compound & space group & case & lab value & theory & remark & result \\
\hline
cadmium telluride & - & uniaxially strained by -4.5% along [111] & unstrained CdTe (cubic, F-43m): band gap 1.44 eV (direct) & GW (G0W0 from LDA) & doubtful: a single step from semilocal orbitals may not be sound here & calculated E$_{g}$ (direct) 0.787 eV \\
β-cobalt & - & at 10 GPa & Co (Fm-3m) at ambient pressure: volume 11.13 Å³/atom (291 K, diffraction) & PET-OMat-S (machine-learned potential) & - & cell volume per atom 10 A^3/atom \\
CdZnSi$_{2}$O$_{6}$ & R3 & - & - & HSE06@PBE & - & calculated E$_{g}$ 4.8 eV \\
ZrNbN$_{2}$ & P4/mmm & - & - & RPBE & - & mean density of states in a window of roughly ±0.2 eV centred on E$_{F}$ 0.469 states/eV per atom; average Fermi velocity 7.859 10⁵ m/s \\
In2Ga3N5 & C2 & -3% uniaxial strain along [010], other dimensions held & - & LDA & - & hole conductivity effective mass (directional harmonic mean) 0.221 mₑ \\
Ca$_{2}$BiTaO$_{6}$ & Pmm2 & - & - & SevenNet-0 (machine-learned potential) & - & lowest zone-center optical phonon frequency (negative if imaginary) -146.6 cm⁻¹ \\
Ca$_{2}$Y$_{2}$CSb$_{2}$ & P$\bar{6}$m2 & - & - & PET-MAD-S 1.6 (machine-learned potential) & - & arithmetic mean of the Voigt and Reuss shear moduli 24.57 GPa; E$_{VRH}$ 63.45 GPa; elastic stiffness constant C$_{11}$ 73.45 GPa; elastic stiffness constant C$_{12}$ 41.00 GPa; elastic stiffness constant C$_{13}$ 32.82 GPa; elastic stiffness constant C$_{33}$ 97.76 GPa \\
PbSiN$_{2}$ & R3m & - & - & PBE+D3(BJ) & doubtful: the cell is unstable against strain in DFT & elastic stiffness constant C$_{11}$ 258.8 GPa; elastic stiffness constant C$_{12}$ 81.69 GPa; elastic stiffness constant C$_{13}$ 4.18 GPa; elastic stiffness constant C$_{33}$ 61.67 GPa; elastic stiffness constant C$_{44}$ -10.06 GPa \\
Sn$_{4}$GeSeTe$_{4}$ & R3m & at 3 GPa & - & PBE & - & cell volume per atom 29 A^3/atom \\
Ta10Ge3Si3 & Fmm2 & - & - & PBE & - & cell length a 5.174 Å; lattice parameter b 14.23 Å; unit cell dimension c 14.29 Å; theoretical density 13.33 g cm⁻³; mean nearest-neighbour (NN) spacing 2.640 Å; minimum distance from Ta to its nearest neighbors 2.576 Å \\
NiGa4 & I4/mmm & - & - & PET-OMat-S (machine-learned potential) & - & lowest zone-center optical phonon frequency (negative if imaginary) 67.54 cm⁻¹ \\
Rb4ZnHgCl8 & Pm & - & - & vdW-DF-cx & - & effective mass of electrons 0.81 mₑ \\